Simulation summary

compound & symmetry & system & theory & remark & atomic volume [A^3/atom] & measured \\
\hline
PbCdSe2 & P4/mmm & - & DFT (LDA) & - & 24 & - \\
Cd3Hg3S4Se2 & Cm & -1.6% uniaxial strain along [100] & Stillinger-Weber (force field) & - & 26 & - \\
ordered GaP0.5As0.5 & Ima2 & - & PET-OMat-S (machine-learned potential) & - & 22 & - \\
ordered KCl0.5Br0.5 & R-3m & - & MACE-MPA-0 (machine-learned potential) & - & 35 & - \\
Ga2TaScAs2 & F222 & +1% isotropic strain within the (100) plane & DFT (PBEsol) & - & 17 & - \\
NbTaO5 & P2/m & -0.5% isotropic strain within the (100) plane & DFT (r2SCAN) & - & 12 & - \\
TiSnSr2O6 & Amm2 & - & DFT (PBE) & - & 13 & - \\
ordered Ge0.375Si0.625 & Cm & uniaxially strained by +0.75% along [100] & GFN1-xTB (tight binding) & - & 23 & - \\
GaTlSeTe & Fmmm & uniaxially strained by +2% along [100] & DFT (PBE) & - & 30 & - \\
Al5PAs2Sb2 & Cm & +1.2% uniaxial strain along [001] & PET-MAD-S 1.6 (machine-learned potential) & - & 25 & - \\
BaSnS3 & P63/mmc & - & DFT (r2SCAN) & - & 26 & - \\
IrTaO4 & Pmmm & - & PET-OMat-S (machine-learned potential) & - & 12 & - \\
Ni5Pd3 & I4/mmm & - & MACE-MPA-0 (machine-learned potential) & - & 13 & - \\
CsCl-type CuY & - & under 3 GPa pressure & DFT (PBEsol) & - & 19 & - \\
cubic TiSrO3 & - & under 4 GPa pressure & DFT (PBEsol) & - & 12 & TiSrO3 (Pm-3m) at ambient pressure: volume 11.91 Å³/atom (diffraction) \\
HfMoCN & P-6 & - & DFT (r2SCAN) & - & 12 & - \\
Mo3GeSi5 & Cm & - & PET-OMat-S (machine-learned potential) & - & 14 & - \\
SnCu3Ni3Li & Amm2 & - & DFT (r2SCAN) & - & 12 & - \\
MnP & Pnma & - & PET-OMat-S (machine-learned potential) & doubtful: it relaxed to a cell whose proportions differ from the given one's by over 8% & 12 & volume 12.34 Å³/atom (diffraction) \\
FePtNi & P3m1 & - & DFT (LDA) & - & 12 & - \\
SnHf3O8 & C222 & - & DFT (PBEsol) & - & 14 & - \\
AlYSi2O7 & C2 & - & DFT (r2SCAN) & - & 11 & - \\
ordered Ge0.8Si0.2 & Imma & - & DFT (PBEsol) & - & 22 & - \\
TaWMo2Se8 & Pmm2 & +2% biaxial strain in the (010) plane & PBE+D3(BJ) & - & 21 & - \\
2H-AlP & - & - & GFN1-xTB (tight binding) & - & 22 & - \\
LiMoN2 & R-3m & - & PET-OMAD-S (machine-learned potential) & - & 9 & - \\
TiNi martensite & - & -1.5% isotropic strain within the (010) plane & DFT (r2SCAN) & - & 13 & unstrained TiNi (P21/m): volume 13.69 Å³/atom (diffraction) \\
wurtzite AlN & P63mc & - & DFT (LDA) & - & 10 & volume 10.43 Å³/atom (diffraction) \\
NiSi & Pmmn & uniaxially strained by -0.75% along [100] & DFT (PBEsol) & - & 11 & unstrained NiSi (Pnma): volume 12.10 Å³/atom (diffraction) \\
PbGe & F-43m & - & DFT (r2SCAN) & - & 32 & - \\
Pd2GeBi & Cm & under 7.5 GPa pressure & DFT (PBE) & - & 18 & - \\
ZnSiN2 & R3m & - & PET-MAD-S 1.6 (machine-learned potential) & - & 10 & - \\